First-principles data

| formula | space group | system | method | remark | result | lab value |
|---|---|---|---|---|---|---|
| AgF$_{6}$LiPb | P312 | - | DFT (PBEsol) | - | atomic volume 14.3 Å3/atom | - |
| nickelous oxide | R$\bar{3}$m | - | r2SCANh | - | atomic volume 9.0 Å3/atom | NiO (Fm-3m): volume = 9.08 Å³/atom (diffraction) |
| CGe$_{3}$Si$_{2}$ | I$\bar{4}$m2 | at 10 GPa | r2SCAN meta-GGA | - | a 3.593 Å; lattice constant c 15.42 Å; density 4.773 g/cm³; mean distance to the closest neighbouring atom 2.176 Å; shortest Si nearest-neighbour distance 2.279 Å; distance from Si to its farthest first-shell neighbor 2.289 Å | - |
| moganite (SiO2) | C2/c | +1.5% biaxial strain in the (100) plane | r2SCAN meta-GGA | - | atomic volume 13.0 Å3/atom | unstrained SiO2 (C2/c): volume = 12.67 Å³/atom (298 K, diffraction) |
| Cu$_{3}$V | I4/mmm | - | WC | - | density of states N(E) averaged over approximately E$_{F}$ ± 0.4 eV 0.653 states/eV per atom | - |
| Rb2TeO4 | I-42m | - | DFT (PBEsol) | - | bulk modulus B$_{0}$ 16 GPa | - |
| TaW$_{4}$ | I4/m | - | r2SCAN meta-GGA | - | atomic volume 16.2 Å3/atom | - |
| HfNb$_{5}$ | C2/m | on the lattice of TiNb5 | PET-MAD-S 1.6 (machine-learned potential) | without LO-TO splitting | highest optical phonon frequency at Γ 193 cm⁻¹ | - |
| As$_{2}$BrCa$_{4}$I | R$\bar{3}$m | - | DFT-LDA | - | hole effective mass m$_{h}$* harmonically averaged over directions 0.517 mₑ; G$_{Hill}$ 24.57 GPa; E$_{VRH}$ 61.02 GPa; elastic constant C$_{11}$ 78.19 GPa; elastic constant C$_{12}$ 23.01 GPa | - |
| CoO$_{2}$Pt | R$\bar{3}$m | - | DFT-LDA | - | calculated energy gap 0.00 eV | band gap = 0 eV (delafossite 3R, metallic, no gap) |
| Ba2Ca2InGa3Al4 | I4mm | - | HSE06 hybrid DFT | - | density of states N(E) averaged over approximately E$_{F}$ ± 0.4 eV 0.257 states/eV per atom | - |
| SrZrAsPO8 | Cm | - | DFT (PBEsol) | - | formation energy from the elements -2.55 eV atom⁻¹ | - |